{"compound": "CsH3Cd2S2O10", "space_group": "C2/m", "method": "SevenNet-0 (machine-learned potential)", "remark": "doubtful: it relaxed to a cell whose proportions differ from the given one's by over 8%", "volume [Å³/atom]": 15}
{"compound": "La2CoLiC", "space_group": "P4/mmm", "method": "MACE-MPA-0 (machine-learned potential)", "volume [Å³/atom]": 21}
{"compound": "CV2", "space_group": "P-3m1", "method": "LDA", "volume [Å³/atom]": 10, "observed": "CV2 (Pbcn): volume 10.99 Å³/atom (diffraction)"}
{"compound": "B2 magnesium monoxide", "system": "external pressure of 4 GPa", "method": "WC", "volume [Å³/atom]": 9, "observed": "MgO (Fm-3m) at ambient pressure: volume 9.34 Å³/atom (diffraction)"}